[DFT (r2SCAN)] wurtz-kesterite Ag2ZnSiS4, -3% axial strain in the [001] direction: energy relative to the unstrained cell = 3.038 meV/atom, uniaxial stress, positive in tension = -1.498 GPa
[optB86b-vdW] ZrZn2Ga [P4/mmm]: formation energy = -0.4 eV per atom
[DFT (r2SCAN)] ZrSi2 [Cmcm], -2% biaxial strain in the (001) plane: lattice constant a = 3.615 Å, lattice constant b = 14.57 Å, lattice constant c = 3.706 Å, density = 5.018 g/cm³, mean distance to the nearest neighbour = 2.562 Å, shortest distance from Zr to its first shell of neighbours = 2.701 Å [lab value: ZrSi2 (Cmcm): a = 3.72, b = 14.76, c = 3.67 Å (diffraction, on the paper's own axes); unstrained ZrSi2 (Cmcm): density 4.71 g/cm³]
[r²SCAN-L] MoNbAl6 [Cmmm]: density of states within about 0.2 eV of the Fermi level = 0.388 states/eV per atom
[OFR2] MgAl2O4 [Cmcm], +1.5% axial strain in the [100] direction: volume = 9 Å³ per atom [lab value: unstrained MgAl2O4 (Fd-3m): volume 9.45 Å³/atom (diffraction)]
[SevenNet-l3i5 (machine-learned potential)] ZnGdPtGe2 [I-4m2] (remark: without LO-TO splitting): highest zone-center phonon frequency = 253 cm⁻¹
[HSE12] α-Pt2Si, biaxially strained by +2.4% in the (100) plane: calculated band gap = 0.0 eV
[MACE-MPA-0 (machine-learned potential)] Sc2SeP [R-3m] (remark: without LO-TO splitting): highest zone-center phonon frequency = 304 cm⁻¹